compound, space group, case, measured, functional, remark, result
Zn3CdSeS3, "Amm2, No. 38", -, -, DFT-PBEsol, doubtful, average electronic part of the relative permittivity 6.590; directionally averaged long-wavelength refractive index 2.567
Ga2GeTe, "I-42d, No. 122", -, -, DFT (LDA), -, orientationally averaged effective hole mass (harmonic average) 0.054 m0
MoO3, "P4/ncc, No. 130", -, MoO3 (Pnma): volume 12.68 Å³/atom (diffraction), DFT-r2SCAN, -, average volume per atom 13.6 Å3/atom
Sn2HfGeO8, "C2/m, No. 12", -, -, TPSS, doubtful: it includes the strain energy of another functional's geometry, heat of formation -2.17 eV/atom
AlInPAs, "Pmm2, No. 25", biaxially strained by -2.4% in the (010) plane, -, WC, -, calculated lowest direct band-gap energy E_dir 0.913 eV
α-Ti3C2Al, -, -, -, DFT-PBEsol, -, average volume per atom 12.4 Å3/atom
AuLaOS, "Cmme, No. 67", -, -, vdW-DF2, -, isotropic aggregate VS 1.888 km s⁻¹; elastic Debye temperature θD 227.3 K
bismuthinite (Bi2S3), "Pnma, No. 62", -1.6% strain applied along the [001] axis, unstrained Bi2S3 (Pnma): volume 25.35 Å³/atom (diffraction), rVV10, -, average volume per atom 25.8 Å3/atom
MgCoSb, "F-43m, No. 216", -, -, DFT-PBEsol, -, elastic Debye temperature θD 350.5 K
ordered In0.5Al0.5Sb, "P3m1, No. 156", "(11-20) plane strained biaxially by +4.5%, remaining dimensions unchanged", -, mTASK, -, calculated bandgap energy 0.55 eV
ordered ZnS0.5Te0.5, "P3m1, No. 156", -1.5% strain applied along the [0001] axis, -, DFT-r2SCAN, -, average lateral strain 0.390 %
zinc-blende SiGe, F-43m, -1.2% biaxial strain in the (110) plane, -, DFT-r2SCAN, -, average volume per atom 20.9 Å3/atom
ordered ZrS1.25Se0.75, "Pm, No. 6", -, -, OFR2, doubtful: it includes the strain energy of another functional's geometry, heat of formation -1.62 eV/atom
AuAgBaSiSe4, "C2, No. 5", -, -, DFT-HSE06, -, heat of formation -0.89 eV/atom
TlZr2, "I4/mmm, No. 139", -, -, DFT-r2SCAN, -, mass density 9.296 g/cm³; mean NN distance 3.097 Å; a-axis lattice constant 3.627 Å; unit-cell edge length c 10.51 Å; average distance from the Zr site to its 9 nearest neighbors 3.150 Å
AgGaCl3Br, P1, +2% uniaxial strain along [100], -, HISS, without LO-TO splitting, ω_max(Γ) 374 cm^-1